Task: estimate the DFT-PBEsol result for a sheet of WS2 (+3.2% uniaxial strain in its plane, at right angles to a shortest lattice vector).
Answer: E_vac − E_CBM 4.04 eV

Task: estimate the DFT-PBEsol result for BaPb2As2O8 in P1 (+2% biaxial strain in the (010) plane).
Answer: harmonic mean of the directional hole effective masses 1.585 m₀, energy relative to the unstrained structure 3.325 meV atom⁻¹ and mean biaxial stress (tension positive) 1.796 GPa

Q: What does MACE-MPA-0+D3(BJ) (machine-learned potential) give for ordered BiSeI₀.₅Cl₀.₅ in Pmn2₁, orthorhombic (remark: doubtful: it relaxed to a cell whose proportions differ from the given one's by over 8%)?
A: The lowest optical-branch frequency at the BZ center (negative for an imaginary mode) is 16.38 cm⁻¹.

Task: estimate the DFT (LDA) result for zinc-blende CdO ((001) plane strained biaxially by -1.5%).
Answer: energy relative to the unstrained structure 0.753 meV atom⁻¹ and mean biaxial stress (tension positive) -0.542 GPa

Task: estimate the PBE+U result for Gd2 Ge3 Ir1 in P6₃/mmc, hexagonal.
Answer: a-axis lattice constant 8.495 Å and lattice parameter c 8.086 Å

Q: What does DFT-PBE give for TaNbC2 in P-6m2 (remark: without LO-TO splitting)?
A: The highest phonon wavenumber at q = 0 (without LO–TO splitting) is 671 cm⁻¹.

Task: estimate the rev-vdW-DF2 result for Mo1 Te4 Ti1 in P3̄m1, trigonal ((0001) plane strained biaxially by -2%).
Answer: calculated electronic band gap 0.00 eV

Q: What does DFT-PBEsol give for Zn5S4Se in R3m?
A: The effective mass of electrons is 0.15 m₀.

Task: estimate the DFT-PBEsol result for Bi1 Fe1 O6 Pb1 Ti1 in Imm2, orthorhombic ((001) plane strained biaxially by +1%).
Answer: largest on-site spin moment 3.868 Bohr magnetons, energy relative to the unstrained structure 1.259 meV atom⁻¹ and mean biaxial stress (tension positive) 1.538 GPa

Q: What does PBE+D3 give for Ge3 Na1 P3 in Pmc2₁, orthorhombic (-3% (001) biaxial strain, out-of-plane dimension fixed) (remark: doubtful)?
A: The harmonic mean of the directional hole effective masses is 0.596 m₀.

Q: What does DFT-PBEsol give for beta-LiAlH₄?
A: The volume is 8.5 Å³ per atom.
Experiment gives LiAlH4 (P21/c) a volume of 11.47 Å³/atom (diffraction).

Q: What does DFT-PBE give for IrS2 in P42/mnm?
A: The density of states N(E) averaged over approximately E_F ± 0.2 eV is 0.984 states/eV per atom, the orientationally averaged unscreened plasma frequency is 3.709 eV, the ω_p (basal plane) is 3.729 eV, the intraband plasma energy for polarisation parallel to the c axis is 3.667 eV, the (ρλ)_avg over directions is 10.86 10⁻¹⁶ Ω m² and the product of resistivity and electron mean free path in the ab plane is 11.40 10⁻¹⁶ Ω m².

Task: estimate the MACE-MPA-0 (machine-learned potential) result for Cl3 Co1 Na1 in Cmcm, orthorhombic ((001) plane strained biaxially by +1.6%).
Answer: energy relative to the unstrained structure 2.213 meV atom⁻¹ and mean biaxial stress (tension positive) 1.010 GPa

Q: What does DFT-PBE give for cubic Na₃SbSe₄?
A: The lowest optical-branch frequency at the BZ center (negative for an imaginary mode) is 57.48 cm⁻¹ and the Δn (n_e − n_o) is 0.000.

Task: estimate the DFT-PBE result for ordered AlTa₀.₅Nb₀.₅O₄ in C2/m, monoclinic.
Answer: harmonic mean of the directional hole effective masses 1.699 m₀

Task: estimate the DFT (LDA) result for Mo1 Re1 Se4 in P6̄m2, hexagonal.
Answer: density of states N(E) averaged over approximately E_F ± 0.2 eV 0.608 states/eV per atom

Task: estimate the DFT-PBE result for O2 Pb1 Sn1 Sr6 in Fm3̄m, cubic.
Answer: lowest optical-branch frequency at the BZ center (negative for an imaginary mode) 25.18 cm⁻¹

Task: estimate the DFT-PBEsol result for Al2 B3 Ga1 N6 in P3m1, trigonal (+3% [112̄0]/[11̄00] shear strain).
Answer: static relative permittivity 10.4

Task: estimate the PET-OMat-S (machine-learned potential) result for Co4 Mn3 in R3̄m, rhombohedral.
Answer: bulk elastic modulus 186 GPa

Q: What does WC give for Ru6Ge2Si in P-6?
A: The density of states N(E) averaged over approximately E_F ± 0.2 eV is 0.798 states/eV per atom.

Task: estimate the DFT-PBEsol result for InGa2PSb2 in P3m1 (on the lattice of InGa2PAs2).
Answer: avg. NN distance r_NN 2.424 Å and average distance from the Sb site to its 4 nearest neighbors 2.566 Å

Task: estimate the Tersoff (force field) result for SiGe in Ama2 (-2% uniaxial strain along [010]) (remark: without LO-TO splitting).
Answer: highest phonon wavenumber at q = 0 (without LO–TO splitting) 503 cm⁻¹
In the lab, Si0.5Ge0.5 (diamond-type random alloy, Fd-3m) shows a highest zone-centre phonon of 490 cm⁻¹ (film, 300 K, Raman scattering).

Q: What does DFT-PBE give for Si in Ia-3 (at 4.5 GPa)?
A: The a-axis lattice constant is 6.550 Å, the crystal density is 2.656 g/cm^3, the avg. NN distance r_NN is 2.336 Å, the shortest Si–neighbor distance in the first coordination shell is 2.336 Å, the longest Si bond length in the first coordination shell is 2.351 Å and the volume change is -4.979 %.
As measured, Si (Si-III (gamma), cubic, Ia-3) has a density of 2.559 g/cm³ (metastable, after pressure release). As measured, Si (bc8, Ia-3) at ambient pressure has a = 6.636 Å.

Q: What does DFT-PBE give for ordered Cd₀.₅Zn₀.₅S₀.₅Se₀.₅ in P3m1, trigonal ((0001) plane strained biaxially by +2.4%)?
A: The a-axis lattice constant is 4.219 Å, the lattice parameter c is 6.647 Å, the crystal density is 4.681 g/cm^3, the avg. NN distance r_NN is 2.462 Å, the shortest S–neighbor distance in the first coordination shell is 2.359 Å and the longest S bond length in the first coordination shell is 2.577 Å.